| crystal | symmetry | system | method | result | experiment |
|---|---|---|---|---|---|
| ZnGeAs₂ | R3m | - | DFT (PBEsol) | V/N 22.6 Å³/atom | ZnGeAs2 (I-42d): volume 22.40 Å³/atom (diffraction) |
| Mg₂HgZnO₄ | P4/mmm | biaxial ε_∥ = +1%, (100) plane | MACE-MPA-0 (machine-learned potential) | strain energy E_s 0.904 meV atom⁻¹; average in-plane stress (σ_xx + σ_yy)/2 (tensile > 0) 1.239 GPa | - |
| TiNbN₂ | P4/mmm | -0.5% uniaxial deformation along [110] | DFT (PBEsol) | N(E) within ~0.2 eV of E_F 0.445 states/eV per atom; mean magnitude of the group velocity on the Fermi surface 8.199 10⁵ m/s | - |
| Ca2ZrTiO6 | P4/mmm | on the lattice of Sr2ZrTiO6 | SevenNet-l3i5 (machine-learned potential) | modulus of rigidity (Hill average) 81.58 GPa; polycrystalline Young's modulus (Hill) 206.7 GPa; elastic tensor component C11 253.5 GPa; elastic tensor component C12 116.0 GPa; elastic tensor component C13 76.19 GPa; elastic tensor component C33 286.6 GPa | - |
| Sr₂HfGeO₆ | Fm3̄m | - | B3LYP | calculated minimum direct band gap 6.787 eV | - |
| Sn₂S₃Se | Ima2 | biaxial ε_∥ = -1%, (001) plane | DFT (PBEsol) | calculated energy gap 0.60 eV | - |
| WS₃ | Pm3̄m | pressure: 4 GPa | GFN1-xTB (tight binding) | N(E) within ~0.2 eV of E_F 0.401 states/eV per atom; mean magnitude of the group velocity on the Fermi surface 2.831 10⁵ m/s; enthalpy relative to the P6/mmm phase -52.52 meV atom⁻¹ | - |
| SnPtTe₄ | - | 2D sheet | HSE03 | IP 5.01 eV | - |